Computed values

DFT-r2SCAN gives AlBN$_{2}$ in P3m1, trigonal a volume of 8.2 Å³/atom.
DFT-PBEsol gives LaScO3 in P3m1 a volume of 13.6 Å³/atom. Experimentally, LaScO3 (Pnma) has a volume of 13.31 Å³/atom (diffraction).
GFN1-xTB (tight binding) predicts that Mo$_{3}$S$_{5}$Se$_{3}$Sn in P3m1, trigonal (remark: doubtful: it relaxed to a cell whose proportions differ from the given one's by over 8%) has a volume of 18.2 Å³/atom.
DFT-PBE gives Au$_{7}$Fe in Im$\bar{3}$m, cubic a volume of 17.4 Å³/atom.
PET-OMat-S (machine-learned potential) predicts that FeS in P6$_{3}$/mmc, hexagonal (remark: doubtful: it relaxed to a cell whose proportions differ from the given one's by over 8%) has a volume of 14.1 Å³/atom. Experiment gives FeS (P-62c) a volume of 15.10 Å³/atom (diffraction).
DFT-PBEsol gives SnGe in F-43m a volume of 28.5 Å³/atom.
DFT-PBEsol gives AlCo$_{2}$IrTi$_{2}$ in Amm2, orthorhombic (+0.75% (100) biaxial strain) a volume of 13.2 Å³/atom.
MACE-MPA-0 (machine-learned potential) gives Li$_{2}$O$_{3}$Te in Cc, monoclinic a volume of 13.0 Å³/atom. As measured, Li2O3Te (C2/m) has a volume of 27.53 Å³/atom (diffraction).